DFT results

PBE+U predicts that Ni2BiGaO5 in Cmcm has a largest on-site spin moment of 1.800 μ_B. PBE predicts that manganese mercury sulfide (MnHg2S3) in I-4m2 has a largest on-site spin moment of 4.279 μ_B. r2SCAN gives CuMn3O9P2 in P-1 a largest on-site spin moment of 4.530 μ_B. PBE+U gives lithium vanadium fluoride (LiVF3) in R-3 a largest on-site spin moment of 2.579 μ_B. As measured, Mn3O4 (I41/amd) has an ordered moment of 4.2 μB (give or take 0.1, for Mn²⁺ on the tetrahedral site, the largest, at 10 K, by neutron diffraction, on a powder of the natural mineral). PBEsol predicts that manganese(II,III) oxide (Mn3O4) in Fdd2 has a largest on-site spin moment of 3.554 μ_B. PBE+U gives SrInNiO4 in Pnma a largest on-site spin moment of 2.070 μ_B. r2SCAN predicts that strontium tantalum vanadium oxide (Sr5Ta2V2O15) in P-3m1 has a largest on-site spin moment of 0.000 μ_B. PBE gives iron zinc oxide (Fe5ZnO8) in F-43m (uniaxial strain ε = +2.4% along [110]) a largest on-site spin moment of 3.828 μ_B, an energy relative to the unstrained structure of 2.932 meV/atom and a tension-positive uniaxial stress of 3.768 GPa. optB88-vdW gives barium nickel selenide (BaNiSe2) in R-3m a largest on-site spin moment of 1.175 μ_B. optB88-vdW gives potassium cobalt iodide (K2CoI4) in P21/m a largest on-site spin moment of 2.327 μ_B. PBE gives europium nickel germanide (EuNi2Ge2) in I4/mmm (uniaxial strain ε = -1% along [110]) a largest on-site spin moment of 6.450 μ_B, an energy relative to the unstrained structure of 0.529 meV/atom and a tension-positive uniaxial stress of -0.922 GPa. PBE predicts that scandium nickel boride (Sc2Ni5B4) in Pbam has a largest on-site spin moment of 0.000 μ_B. rSCAN predicts that BrCrLiP in P3m1 ((0001) in-plane biaxial strain of +4.5%) has a largest on-site spin moment of 3.109 μ_B. PBE+U predicts that yttrium vanadium manganese oxide (YV4Mn3O12) in C2/m has a largest on-site spin moment of 4.590 μ_B. PBE gives Mo6FeCo6 in R-3m a largest on-site spin moment of 2.170 μ_B. PBE predicts that hafnium vanadium titanium oxide (HfVTi2O8) in Pmm2 has a largest on-site spin moment of 1.137 μ_B. PBE+U gives the K-Eu-Sn compound K10EuSn12 in I-43m a largest on-site spin moment of 6.730 μ_B. In experiments on BiFeO3 (R3c), the ordered moment is 3.9 μB (for Fe, give or take 0.2, including the spin that spreads onto neighbouring oxygen, at 5 K, by inelastic neutron scattering, on a single crystal). LDA gives rhombohedral BiFeO3 in R3c (-3% uniaxial strain along [1-100]) a largest on-site spin moment of 3.792 μ_B. rVV10 gives lead manganese chloride (PbMnCl6) in Pmma (same cell size and shape as PbTiCl6) a largest on-site spin moment of 3.552 μ_B. PBE predicts that 1144-type RbCaFe4As4 in P4/mmm has a largest on-site spin moment of 1.530 μ_B. PBE predicts that gadolinium gallium oxide (GdGa3O6) in Cm ((001) in-plane biaxial strain of +2.4%) has a largest on-site spin moment of 6.765 μ_B, an energy relative to the unstrained structure of 10.14 meV/atom and an average of the two in-plane principal stresses (tension taken as positive) of 5.476 GPa. PBE+U gives sodium silver cobalt oxide (Na3Ag2CoO4) in Pmn21 a largest on-site spin moment of 2.960 μ_B. r2SCAN predicts that cesium rubidium chromium fluoride (CsRb2Cr2F9) in P63/mmc has a largest on-site spin moment of 2.840 μ_B. PBE gives vanadium titanium oxide (VTi3O8) in C222 (same cell size and shape as NbTi3O8) a largest on-site spin moment of 0.754 μ_B. PBE predicts that manganese selenide (MnSe) in R-3m has a largest on-site spin moment of 4.164 μ_B. LDA gives a sheet of CrOBr a largest on-site spin moment of 2.586 μ_B. r2SCAN gives a 2D sheet of FeH2O2 a largest on-site spin moment of 3.674 μ_B. PBE predicts that barium manganese mercury sulfide (Ba2MnHgS4) in P4/mmm (magnetic moments reversed on every other (001) plane) has a largest on-site spin moment of 3.714 μ_B and a total energy relative to the ferromagnetically initialized calculation of 34.67 meV per Mn atom. r2SCAN gives ScMn3B4O12 in R32 a largest on-site spin moment of 3.900 μ_B. LDA gives sodium chromite (NaCrO2) in C2/m ((001) in-plane biaxial strain of +3%) a largest on-site spin moment of 2.502 μ_B. PBE0 predicts that scandium bismuth manganese oxide (ScBiMn2O6) in R3 (uniaxial strain ε = +2.4% along [0001]) has a largest on-site spin moment of 4.310 μ_B. PBE predicts that F2LiMn2N2 in Cm (+1% equibiaxial strain in (001), other strain components zero) (remark: not the ground state) has a largest on-site spin moment of 3.766 μ_B, an energy relative to the unstrained structure of 1.112 meV/atom and an average of the two in-plane principal stresses (tension taken as positive) of 2.009 GPa.